At the LDA level, SnZrTe$_{4}$ (#10) shows a DOS within ~0.2 eV of E$_{F}$ of 0.483 states/eV per atom.
At the PBE level, PbZrBa$_{2}$O$_{6}$ (#123) (biaxial ε$_{∥}$ = -1.5%, (001) plane) (remark: doubtful) shows a strain energy E$_{s}$ of 6.679 meV/atom.
At the LDA level, ScBiO3 (P63/mmc) shows a computed smallest direct gap of 1.726 eV.
At the PET-OMat-S (machine-learned potential) level, Na$_{2}$CO$_{3}$ (sodium carbonate) (#12) (+2% [001] uniaxial strain) shows a mean atomic volume of 12.2 Å^3/atom. Experimentally, unstrained Na2CO3 (C2/m) has a volume of 11.39 Å³/atom (110 K, diffraction).
At the PBEsol level, AlRuAuNi (#47) (at 9 GPa) shows a DOS within ~0.2 eV of E$_{F}$ of 0.831 states/eV per atom and an average electron speed at the Fermi level of 2.565 10⁵ m/s.
According to LDA, AgInCu (#107) (in the unit cell of CuInSn) (remark: doubtful) has an average electron speed at the Fermi level of 10.63 10⁵ m/s.
At the PBEsol level, KLiTa2O6 (R32) shows a lattice parameter a of 5.497 Å, a lattice parameter c of 13.76 Å, a volumetric mass density of 6.974 g/cc and a nearest-neighbor distance averaged over all atoms of 2.074 Å.
According to PET-MAD-S 1.6+D3(BJ) (machine-learned potential), ZrSiO4 (F-43m) has a mean atomic volume of 23.1 Å^3/atom. Experiment gives ZrSiO4 (I41/amd) a volume of 10.86 Å³/atom (diffraction).